Compound & Space group & Functional & Remark & Result & measured \\
\hline
Ti2Fe4Zn & P6/mmm & r²SCAN & - & maximum local magnetic moment 2.74 μ_B; saturation magnetization 0.78 T; absolute value of the spin polarization at E$_{F}$ 32 % & - \\
BiHfLu & No. 139 & r²SCAN & - & E$_{form}$ -0.44 eV/atom & - \\
Yb2CH2 & P-3m1 & r²SCAN & - & V/N 13.2 A^3/atom & - \\
LiBe(BH4)H2 & Cc & PBE & - & net spin moment 0.00 Bohr magnetons per atom & - \\
SrLiP & No. 187 & HSEsol & - & theoretical band-gap energy 1.40 eV & - \\
Fr2HfI6 & Fm-3m & r²SCAN+rVV10 & - & net spin moment 0.00 Bohr magnetons per atom & - \\
Cu$_{3}$HoBa$_{2}$O$_{6}$ & No. 123 & HSE06 & - & E$_{form}$ -2.00 eV/atom & - \\
Fe$_{2}$F$_{5}$ & No. 15 & r²SCAN+U & - & density ρ 3.84 g/cm^3; energy relative to competing phases 35 meV/atom & - \\
TiZnGa2 & P4/mmm & r²SCAN & - & V/N 14.8 A^3/atom & - \\
Fe$_{3}$Mg$_{4}$O$_{7}$ & No. 166 & r²SCAN+rVV10 & - & density ρ 4.76 g/cm^3; energy relative to competing phases 91 meV/atom; cohesive energy per atom 5.27 eV/atom; electronic density of states at the Fermi level N(E$_{F}$) 0.24 per eV per atom & - \\
Co$_{3}$Nb$_{3}$Sb$_{4}$ & No. 220 & r²SCAN+rVV10 & - & E$_{form}$ -0.13 eV/atom & - \\
NdLiSe$_{2}$ & No. 141 & r²SCAN+rVV10 & - & E$_{form}$ -1.90 eV/atom & - \\
manganous sulfate (MnSO$_{4}$) & No. 7 & PBE & - & V/N 17.9 A^3/atom & MnSO4 (Cmcm): volume 12.09 Å³/atom (diffraction) \\
NiAgSr$_{3}$O$_{5}$ & No. 44 & r²SCAN & - & net spin moment 0.00 Bohr magnetons per atom & - \\
(NH4)2WCl6 & Fm-3m & r²SCAN+rVV10 & - & E$_{form}$ -0.84 eV/atom & - \\
CuI$_{3}$O$_{9}$ & No. 148 & r²SCAN+rVV10 & the magnetic order is undecided & net spin moment 0.15 Bohr magnetons per atom & - \\